| compound | space group | case | method | result | experimental value |
|---|---|---|---|---|---|
| NiPt6Al | No. 123 | (112) surface plane | r2SCAN | electron work function 5.37 eV | - |
| Ir3Pd13Sb16 | P-3m1 | - | r2SCAN | crystallographic density D_x 9.92 g cm⁻³; energy above the lowest-energy combination of other phases 45 meV atom⁻¹; atomization energy per atom 4.00 eV per atom; DOS at E_F 0.41 per eV per atom | - |
| GdSn2TaV8O28 | No. 2 | - | HSE06 | calculated smallest direct gap 4.02 eV | - |
| Ca3CdZnAs2S2 | No. 160 | - | r²SCAN+rVV10 | total magnetic moment per atom 0.00 μ_B/atom | - |
| Ti6N7 | No. 164 | (0001) surface plane | r²SCAN+rVV10 | surface formation energy 0.36 J m⁻² | - |
| RaTiO3 | No. 99 | - | r²SCAN+rVV10 | crystallographic density D_x 7.85 g cm⁻³; energy above the lowest-energy combination of other phases 14 meV atom⁻¹; atomization energy per atom 6.40 eV per atom | - |
| SiSe2 | No. 72 | - | r2SCAN | formation energy from the elements -0.52 eV per atom | formation enthalpy = -180 kJ/mol (298 K, thermochemical tables) |
| TlBa2SbO6 | C2/m | - | r2SCAN | total magnetic moment per atom 0.00 μ_B/atom | - |
| Hf2TiTa5Au2 | No. 51 | - | r2SCAN | total magnetic moment per atom 0.00 μ_B/atom | - |
| MgCrVO4 | No. 74 | - | r2SCAN | crystallographic density D_x 4.34 g cm⁻³; energy above the lowest-energy combination of other phases 3 meV atom⁻¹; atomization energy per atom 5.73 eV per atom | - |
| Al2ZrTe4 | No. 160 | - | rev-vdW-DF2 | crystallographic density D_x 5.20 g cm⁻³; energy above the lowest-energy combination of other phases 74 meV atom⁻¹; DOS at E_F 0.10 per eV per atom | - |
| CoB2 | No. 11 | - | r2SCAN | crystallographic density D_x 5.81 g cm⁻³; energy above the lowest-energy combination of other phases 140 meV atom⁻¹; atomization energy per atom 5.75 eV per atom; DOS at E_F 0.19 per eV per atom | - |